{"formula": "ZnCu₂Br₄", "sg": "I4̄2m, tetragonal", "xc": "r²SCAN+D3(BJ)", "calculated lowest direct band-gap energy E_dir [eV]": 1.628}
{"formula": "Ga₂Pd", "sg": "I4/mcm, tetragonal", "xc": "HSE12s", "calculated electronic band gap [eV]": 0.00}
{"formula": "Sc₃Sb₂Se", "sg": "Immm, orthorhombic", "xc": "HSEsol", "lowest optical phonon frequency at Γ (imaginary shown as negative) [cm^-1]": 66.74}
{"formula": "Zn₃Cd₃S₅Se", "sg": "P3m1, trigonal", "xc": "DFT (r2SCAN)", "electron effective mass m* [m_0]": 0.16}
{"formula": "NbGaO₄", "sg": "C2/m, monoclinic", "case": "biaxially strained by +3% in the (010) plane", "xc": "DFT (r2SCAN)", "atomic volume [Å³/atom]": 12.9, "experiment": "unstrained NbGaO4 (C2): volume = 12.59 Å³/atom (diffraction)"}
{"formula": "GaTaY", "sg": "P4/nmm, tetragonal", "xc": "DFT (PBEsol)", "ρλ along the c-axis [10⁻¹⁶ Ω m²]": 60.68, "Poisson's ratio (Voigt–Reuss–Hill average)": 0.310}
{"formula": "SnCaBa₂Se₄", "sg": "P2/m, monoclinic", "xc": "DFT (PBEsol)", "remark": "doubtful", "directionally averaged hole effective mass (harmonic mean) [m_0]": 0.540}
{"formula": "Cs4ClBr3", "sg": "Pm-3m", "xc": "DD-r²SCANH", "calculated electronic band gap [eV]": 7.61}
{"formula": "PdSr₂", "sg": "Fm3̄m, cubic", "xc": "rev-vdW-DF2", "bulk modulus [GPa]": 30}
{"formula": "Ag₃AsS₄", "sg": "Pmn2₁, orthorhombic", "xc": "DD-RSH-CAM", "calculated electronic band gap [eV]": 2.02}
{"formula": "InLi₄La", "sg": "Cmmm, orthorhombic", "xc": "DFT (PBEsol)", "ρ(300 K) [μΩ cm]": 43.8}
{"formula": "shcherbinaite (V₂O₅)", "case": "biaxially strained by -1.5% in the (100) plane", "xc": "PBEsol0", "calculated lowest direct band-gap energy E_dir [eV]": 4.395, "experiment": "unstrained V2O5 (Pmmn): smallest direct gap = 2.3 eV (powder, diffuse reflectance)"}
{"formula": "Ru₃W₅", "sg": "P4̄m2, tetragonal", "xc": "HISS", "atomic volume [Å³/atom]": 14.9}
{"formula": "stannite-type SnCdCu₂S₄", "case": "+3.6% axial strain in the [100] direction", "xc": "PET-MAD-S 1.6 (machine-learned potential)", "strain energy [meV atom⁻¹]": 2.993, "σ_uniaxial (tensile > 0) [GPa]": 1.323}
{"formula": "TiRhAs", "sg": "F-43m", "case": "+2% uniaxial strain along [111]", "xc": "GW (G0W0@HSE06)", "calculated electronic band gap [eV]": 1.35}
{"formula": "WNi", "sg": "P4/mmm", "case": "on the lattice of WIr", "xc": "DFT (r2SCAN)", "magnetic moment per atom [μB per atom]": 0.36}
{"formula": "NaIn2GaI4", "sg": "P2/m", "xc": "DFT (r2SCAN)", "calculated lowest direct band-gap energy E_dir [eV]": 1.645}
{"formula": "Nb₂CuO₆", "sg": "P1̄, triclinic", "xc": "DFT (PBEsol)", "remark": "not the ground state", "transverse wave speed c_T in a polycrystalline solid [km s⁻¹]": 3.115, "θ_D from the mean sound velocity [K]": 447.8}
{"formula": "Ga3AlPAs3", "sg": "Pmm2", "xc": "PET-OMat-S (machine-learned potential)", "atomic volume [Å³/atom]": 23.0}
{"formula": "ZrPbO₃", "sg": "Ima2, orthorhombic", "xc": "DFT (PBEsol)", "remark": "without LO-TO splitting", "highest optical phonon frequency at Γ [cm^-1]": 739}
{"formula": "AlGa₂In₂As₅", "sg": "I4̄m2, tetragonal", "case": "biaxially strained by -1.6% in the (001) plane", "xc": "DFT (PBEsol)", "strain energy [meV atom⁻¹]": 3.852, "⟨σ_∥⟩ (tension positive) [GPa]": -1.586}
{"formula": "Na₂RbAs", "sg": "R3̄m, rhombohedral", "xc": "BEEF-vdW", "atomic volume [Å³/atom]": 33.7}
{"formula": "InPt₄Sr", "sg": "F4̄3m, cubic", "xc": "PET-OMat-S (machine-learned potential)", "formation enthalpy [eV atom⁻¹]": -0.63}
{"formula": "ZnSr₂BaTe₄", "sg": "P2/m, monoclinic", "xc": "MACE-MPA-0 (machine-learned potential)", "lowest optical phonon frequency at Γ (imaginary shown as negative) [cm^-1]": -52.06}